InSb, (110) film, about 9 Å thick by PBE+D3 → VBM depth below vacuum 4.58 eV
Ge2SSe (P21/m), sheet, 2 layers by DFT-LDA → VBM depth below vacuum 4.93 eV; vs experiment: Ge2SSe (alloy, Pnma): ionisation energy = 5.6 eV (XPS)
GaIn$_{2}$As$_{3}$ (P3m1), (11$\bar{2}$0)-oriented surface, 6.3 Å thin film by PBE+D3 → VBM depth below vacuum 4.88 eV
MnSb$_{2}$F$_{12}$ (P$\bar{1}$), isolated sheet, 2L by HSE06 hybrid DFT → VBM depth below vacuum 9.92 eV
MoSeTe (R3m), isolated sheet, 2L by DFT-LDA (remark: doubtful) → VBM depth below vacuum 5.46 eV
InGaAl2Sb4 (Cm), (010) surface, 4.4 Å film by PBE+D3 → VBM depth below vacuum 4.79 eV
PbBaS$_{2}$ (R$\bar{3}$m), (11$\bar{2}$0)-oriented surface, 8.7 Å thin film by DFT (PBE) → VBM depth below vacuum 3.94 eV
zinc-blende SiGe (F-43m), (110) surface, 21.5 Å film, hydrogen-capped by DFT (PBEsol) → VBM depth below vacuum 4.38 eV
ordered Si$_{0.5}$Sn$_{0.5}$ (P6$_{3}$mc), (10$\bar{1}$0)-oriented surface, 11.0 Å thick hydrogen-passivated film by HSE06@PBE → VBM depth below vacuum 4.74 eV
Si$_{5}$C (I$\bar{4}$m2), (100)-oriented surface, 7.1 Å thick hydrogen-passivated film by r2SCAN meta-GGA → VBM depth below vacuum 4.21 eV
layered hexagonal AlN (P6$_{3}$/mmc), (11$\bar{2}$0)-oriented surface, 6.6 Å thin film by HSE06 hybrid DFT → VBM depth below vacuum 5.62 eV; vs experiment: AlN (P63mc): ionisation energy = 9.5 eV (air-exposed epitaxial film, unchanged after sputter and anneal, synchrotron ARUPS)
CoYO$_{3}$ (R$\bar{3}$c), (11$\bar{2}$0)-oriented surface, 10.6 Å thin film by DFT (PBE) → VBM depth below vacuum 4.89 eV
ordered Mg$_{0.5}$Zn$_{0.5}$O (P$\bar{6}$m2), (11$\bar{2}$0)-oriented surface, 5.3 Å thin film by DFT-LDA → VBM depth below vacuum 4.89 eV
Al$_{2}$AsN (Cm), (010)-oriented surface, 7.1 Å thin film by DFT-LDA → VBM depth below vacuum 4.53 eV
BN (P-6m2), sheet, 4 layers by DFT (PBEsol) (remark: doubtful) → VBM depth below vacuum 5.94 eV
ordered AlP$_{0.5}$As$_{0.5}$ (R3m), (11$\bar{2}$0)-oriented surface, 9.9 Å thin film by HSE06 hybrid DFT → VBM depth below vacuum 5.96 eV